formula & space group & system & method & remark & result & measured \\
\hline
Eu2Au4AgSn3 & P-4m2 & - & PBEsol+U & - & net magnetic moment μ 1.41 μB/atom & - \\
orthorhombic Co$_3$Ag$_3$Mo$_2$ & Amm2 & uniaxially strained by -3% along [010] & PBEsol & - & net magnetic moment μ 0.01 μB/atom & - \\
rhombohedral YLaO$_3$ & R$\bar{3}$ & under biaxial strain of -0.75% in the (11$\bar{2}$0) plane & PBEsol & doubtful & hole conductivity effective mass (directional harmonic mean) 1.427 mₑ & - \\
monoclinic NbTaS$_4$ & Cm & - & MS-PBEl & doubtful: it includes the strain energy of another functional's geometry & E$_f$ -0.97 eV per atom & - \\
orthorhombic PdMo & Pmma & under biaxial strain of +4.5% in the (100) plane & WC & - & N(E) within ~0.2 eV of E$_F$ 0.905 states/eV per atom; ⟨v$_F$⟩ 3.232 10⁵ m/s & - \\
orthorhombic Sn$_3$Ti$_3$Ta$_2$Zr & Amm2 & - & r²SCAN & - & ρ 9.019 g/cm³; mean nearest-neighbour (NN) spacing 2.761 Å; lattice parameter along the a axis 3.806 Å; lattice parameter b 12.67 Å; c lattice constant 7.278 Å; average distance from the Ta site to its 11 nearest neighbors 3.059 Å & - \\
tetragonal Rh$_5$Os$_4$ & I4/mmm & - & PET-OMat-S (machine-learned potential) & - & stiffness matrix element C44 218.5 GPa; Voigt-Reuss-Hill Poisson ratio ν$_{VRH}$ 0.253; polycrystalline longitudinal sound velocity 5.599 km/s; speed of sound (shear waves, polycrystal) 3.218 km/s; Debye temperature from elastic constants 439.4 K & - \\
Pt2Al & Pnma & - & EAM (force field) & doubtful: it relaxed to a cell whose proportions differ from the given one's by over 8% & mean atomic volume 15.0 Å³ per atom & - \\
monoclinic Bi$_4$MgSrO$_8$ & Cm & - & TASK & - & m$_e$* 0.64 mₑ & - \\
InWN3 & Pmc21 & +3% biaxial strain in the (001) plane, other dimensions held & PBEsol & - & mean nearest-neighbour (NN) spacing 1.954 Å; shortest bond length from N to its first coordination sphere 1.819 Å; maximum first-shell N–neighbour separation r$_{max}$ 2.000 Å & - \\
WO2Br2 & P4/mmm & - & HSE06 & - & calculated E$_{gap}$ 0.84 eV & - \\
triclinic C$_4$N$_5$Se$_3$ & P$\bar{1}$ & in the C$_4$N$_5$S$_3$ lattice & LDA & - & N(E) within ~0.4 eV of E$_F$ 0.177 states/eV per atom & - \\
monoclinic Tl$_5$Br$_4$I & C2/m & under biaxial strain of +3% in the (001) plane & GW (G₀W₀@PBEsol) & - & calculated smallest direct gap 3.104 eV & - \\
α-Ga$_2$O$_3$ & - & under biaxial strain of -1.2% in the (10$\bar{1}$0) plane & GFN1-xTB (tight binding) & - & mean atomic volume 10.3 Å³ per atom & unstrained Ga2O3 (C2/m): volume 10.44 Å³/atom (273 K, diffraction) \\
C16H12S2 & P21 & - & LDA & doubtful: it includes the strain energy of another functional's geometry & E$_f$ -0.02 eV per atom & - \\
tetragonal Ni$_2$PtFe$_2$Mn & P4mm & under biaxial strain of +1% in the (001) plane & MACE-MPA-0 (machine-learned potential) & - & E(ε) − E(0) 1.053 meV/atom; ⟨σ$_∥$⟩ (tension positive) 1.274 GPa & - \\
hexagonal MoSe$_2$ & P$\bar{6}$m2 & - & r²SCAN+D3(BJ) & - & hole conductivity effective mass (directional harmonic mean) 1.021 mₑ & MoSe2 (P63/mmc): hole mass 0.6 m_e (monolayer, 80 K, micro-ARPES) \\
monoclinic AuAg$_7$ & C2/m & - & vdW-DF3-opt2 & - & N(E) within ~0.2 eV of E$_F$ 0.247 states/eV per atom & - \\
Mg2Au2Ga & Immm & +3% biaxial strain in the (010) plane, other dimensions held & BLYP & doubtful: it relaxed to a cell whose proportions differ from the given one's by over 8% & N(E) within ~0.2 eV of E$_F$ 0.328 states/eV per atom; E(ε) − E(0) 13.39 meV/atom; ⟨σ$_∥$⟩ (tension positive) 3.249 GPa & - \\
rhombohedral cesium indium bismuth iodide (Cs2InBiI6) & R3 & at the lattice parameters of Rb2InBiI6 & TASK & - & calculated E$_{gap}$ 1.38 eV & - \\
monoclinic NbHfSe$_3$Te & Pm & - & r²SCAN+rVV10 & - & mean atomic volume 24.7 Å³ per atom & - \\
tetragonal BaAgOH & P4/nmm & - & MACE-MPA-0 (machine-learned potential) & - & E$_f$ -1.17 eV per atom & - \\
rhombohedral Sn$_2$IrLiO$_6$ & R3 & in the LiIrPb$_2$O$_6$ lattice & LDA & - & N(E) within ~0.2 eV of E$_F$ 0.453 states/eV per atom & - \\
V3GaC & Pm-3m & - & PBEsol & - & stiffness matrix element C44 41.95 GPa; largest atomic spin magnetic moment 0.414 μ_B; Voigt-Reuss-Hill Poisson ratio ν$_{VRH}$ 0.381; polycrystalline longitudinal sound velocity 6.595 km/s; speed of sound (shear waves, polycrystal) 2.890 km/s; Debye temperature from elastic constants 421.9 K & - \\